Within PBE, CoRhAl$_{3}$ intermetallic (P3m1) is found to have a formation energy per atom of -0.62 eV per atom.
Within WC, BiIn$_{2}$ intermetallic (Fm-3m) (on the lattice of AuIn2) (remark: doubtful) is found to have a mean density of states in a window of roughly ±0.2 eV centred on E$_{F}$ of 0.548 states/eV per atom.
Within PBEsol, beta-SrBr$_{2}$ (Fm-3m) is found to have a lowest ω$_{opt}$(Γ) (< 0 if imaginary) of 107.6 cm⁻¹, an average lattice thermal conductivity at 300 K of 1.544 W m-1 K-1 and an average lattice thermal conductivity of the isotopically pure crystal at 300 K of 1.547 W m-1 K-1.
Within PBEsol, GaBPSb (P3m1) is found to have an average electron effective mass of 0.32 m_e.
Within PET-OMat-S (machine-learned potential), hexagonal MoP (+3% biaxial strain in the (10-10) plane) is found to have a volume of 15.1 Å3/atom. Experimentally, unstrained MoP (P-6m2) has a volume of 14.35 Å³/atom (diffraction).
BeZn$_{3}$Se$_{4}$ (beryllium zinc selenide) (P-43m) was studied in PBEsol, where its Voigt–Reuss–Hill shear modulus equals 33.12 GPa, its Hill-averaged Young's modulus equals 85.66 GPa, its highest Γ-point phonon frequency of the simulation cell equals 464.1 cm⁻¹, its ΔE$_{mix}$ vs. F-43m ZnSe and F-43m BeSe equals 15.48 meV/atom, its Poisson's ratio ν$_{H}$ in the Hill approximation equals 0.293 and its longitudinal wave velocity of the polycrystalline aggregate equals 4.671 km/s.
Within PBEsol, YP (yttrium phosphide) (Fm-3m) is found to have a mean density of states in a window of roughly ±0.2 eV centred on E$_{F}$ of 0.116 states/eV per atom, a polarization-averaged intraband plasma energy of 2.547 eV and a direction-averaged ρλ of 53.33 10⁻¹⁶ Ω m².
Within PBEsol, B2 RhMg is found to have an electron-phonon interaction constant lambda of 0.184 and an electron mean free path at 300 K of 16.12 nm.
Within PBE, Pd$_{2}$In$_{3}$ intermetallic (P-3m1) is found to have a mean density of states in a window of roughly ±0.2 eV centred on E$_{F}$ of 0.285 states/eV per atom.
Within PBE, Mo$_{3}$Ir intermetallic (Pm-3n) (on the lattice of Nb3Ir) (remark: doubtful) is found to have a mean density of states in a window of roughly ±0.2 eV centred on E$_{F}$ of 1.231 states/eV per atom.
Within PBE, fluorite CaF$_{2}$ is found to have a calculated min. direct gap of 7.373 eV. Measurements on it find a smallest direct gap of 11.7 eV (fluorite, single crystal, Γ15-Γ1 interband transition, above exciton peak, reflection spectra).
TaV (Pm-3m) was studied in PBEsol, where its density equals 12.54 g/cm³, its mean NN distance equals 2.712 Å, its lattice constant a equals 3.132 Å and its average of the 8 shortest interatomic distances from the V site equals 2.712 Å.
Within PBEsol, half-Heusler TiPdGe is found to have a formation energy per atom of -0.67 eV per atom.
Within PET-OMat-S (machine-learned potential), Cs$_{2}$AuSbCl$_{6}$ (Fm-3m) is found to have a formation energy per atom of -1.35 eV per atom.
Ga (Cmce) was studied in PBEsol, where its maximum distance from Ga to its first-shell neighbors equals 2.759 Å.
Within PBE, Al4SbP3 (P-43m) is found to have a longitudinal wave velocity of the polycrystalline aggregate of 6.578 km/s, a polycrystalline transverse sound velocity of 3.748 km/s and a θ$_{D}$ from elastic constants of 436.4 K.